formula, symmetry, case, functional, remark, mean electron effective mass [electron masses], measured
hexagonal diamond silicon, No. 194, -, MS0, -, 0.29, Si (Fd-3m): electron mass 0.26 mₑ (a conductivity mass)
Cd3Hg2S5, Imm2, +0.75% biaxial strain in the (001) plane, DFT-r2SCAN, -, 0.09, -
PbHg₃SSe₃, No. 156, -, DFT-PBEsol, -, 0.08, -
C5H8NO3PS, P21/c, -, DFT (LDA), doubtful, 8.22, -
chalcopyrite lithium indium telluride, No. 122, -, rSCAN, -, 0.24, -
C₂₀H₂₈Se₄, No. 2, in the C₂₀H₂₈S₄ lattice, TM, -, 1.28, -
C17H22B10, P-1, at 4 GPa, r²SCAN+D4, doubtful: the cell isn't fully relaxed, 2.83, -
FrRb2SbTe4, I-42m, -, DFT-HSE06, -, 0.56, -